DFT results

We ran SevenNet-l3i5 (machine-learned potential) on monoclinic LaO9Sc5 (Cm, #8) (-2.4% uniaxial deformation along [010]) and found that its energy relative to the unstrained structure is 4.374 meV per atom and its uniaxial stress σ (positive in tension) is -4.854 GPa. We ran PBEsol on trigonal Be7CdS5Se3 (P3m1, #156) and found that its low-frequency dielectric constant is 8.0. We ran MVS on KNaLiVSe4 (I-4) and found that its calculated Eg (direct) is 1.246 eV. When triclinic MgPbSSe (P1, #1) is calculated with LDA, the calculated Eg (direct) is 1.667 eV. When orthorhombic AuBiKRb (Ama2, #40) is calculated with SevenNet-0 (machine-learned potential), the atomic volume is 39.7 Å³ per atom. When tetragonal AgK2O4Sb (I-4, #82) (+2% equibiaxial strain in (001)) is calculated with AM05 (remark: doubtful), the ε∞ (isotropic average) is 3.611 and the mean long-wavelength refractive index is 1.900. When Nb5Mn (Cmmm) is calculated with HSE06, the lowest zone-center optical phonon frequency (negative if imaginary) is 122.8 cm^-1. When AuCuS (Cmcm) is calculated with r2SCAN, the atomic volume is 18.6 Å³ per atom. When cubic CsAlH4 (caesium aluminium hydride) (F-43m, #216) is calculated with AFQMC, the cohesive energy (E_coh) is 2.571 eV per atom. We ran r2SCAN+D4 on CaZnHgF6 (Imm2) (remark: doubtful) and found that its directional harmonic mean hole mass ⟨1/mh*⟩⁻¹ is 4.814 m_0. We ran LDA (VWN) on tetragonal AgAl4Cu (P4/mmm, #123) (in the AgCuGa4 lattice) and found that its DOS within ~0.2 eV of EF is 0.261 states/eV per atom. We ran HSE06 on orthorhombic IrMoNiW (Fmmm, #69) and found that its atomic volume is 13.8 Å³ per atom. When ScZr3N4 (Cmmm) is calculated with OFR2, the atomic volume is 11.8 Å³ per atom. We ran HSE06 on orthorhombic AuCuMg6Zn4 (Imm2, #44) and found that its DOS within ~0.4 eV of EF is 0.221 states/eV per atom and its highest phonon frequency at q = 0 for the cell used in the calculation is 308.2 cm^-1. We ran LDA on trigonal ordered AlP0.25Sb0.75 (P3m1, #156) and found that its atomic volume is 26.1 Å³ per atom. We ran PET-MAD-S 1.6 (machine-learned potential) on orthorhombic AsBePSn (I212121, #24) and found that its shear modulus (VRH average) is 45.33 GPa, its Hill-averaged Young's modulus is 111.4 GPa, its νH is 0.229, its polycrystalline longitudinal sound velocity is 5.295 km/s, its polycrystalline transverse sound velocity is 3.139 km/s and its Debye temperature from elastic constants is 374.7 K. We ran SG4 on In (Cmcm) and found that its atomic volume is 25.6 Å³ per atom. Experiment gives In (I4/mmm) a volume of 26.14 Å³/atom (diffraction). We ran HISS on trigonal RuTaW4 (P-3m1, #164) and found that its calculated bandgap energy is 0.00 eV. When monoclinic ordered LaAl0.5Ga0.5 (Pm, #6) is calculated with LDA, the atomic volume is 26.6 Å³ per atom. We ran HSE06 on monoclinic ordered AlCuSTe0.5Se0.5 (Cm, #8) and found that its calculated Eg (direct) is 1.022 eV. We ran RPA@PBEsol on cubic AlCoIrTi (F-43m, #216) (remark: doubtful: it includes the strain energy of another functional's geometry) and found that its enthalpy of formation is -0.79 eV per atom. When Ta4Nb2Mo5W (I4/mmm) is calculated with r2SCAN+SOC (remark: doubtful: it includes the strain energy of another functional's geometry), the excess enthalpy over a mechanical mixture of P4/mmm Ta2NbMo3 and P4/mmm Ta2NbW3 is 0.285 meV per atom. When cubic Nb2TaTi (F-43m, #216) is calculated with HSE06, the enthalpy of formation is 0.08 eV per atom. We ran MACE-MPA-0 (machine-learned potential) on hexagonal Co3Zn (P-6m2, #187) and found that its enthalpy of formation is 0.01 eV per atom. We ran r2SCAN on cubic CuGaPd2 (Fm-3m, #225) and found that its lowest zone-center optical phonon frequency (negative if imaginary) is 140.9 cm^-1. When orthorhombic HgNa2S2Se2Si (Fmm2, #42) is calculated with HSE06, the enthalpy of formation is -0.81 eV per atom. When rhombohedral HfPtSe6Sn (R3, #146) is calculated with r2SCAN+D3(BJ), the atomic volume is 24.8 Å³ per atom. We ran SOGGA11 on tetragonal Ag4ScTi3 (I4mm, #107) and found that its atomic volume is 18.6 Å³ per atom. When trigonal Fe7Pt2 (P-31m, #162) is calculated with HSEsol (remark: doubtful: the cells may be in different spin or electronic states, so their differences needn't come from the stated change), the atomic volume is 13.0 Å³ per atom. We ran vdW-DF-C09 on rhombohedral ordered In0.5Al0.5P0.5Sb0.5 (R3m, #160) (-1.2% equibiaxial strain in (0001)) and found that its DOS within ~0.2 eV of EF is 0.072 states/eV per atom. We ran HSE06 on triclinic ordered IrSn0.5Ge0.5Te4 (P-1, #2) and found that its calculated bandgap energy is 0.00 eV. When tetragonal NbSc2Si2V (P-4m2, #115) is calculated with r2SCAN (remark: doubtful), the magnetization M is 0.20 μB per atom.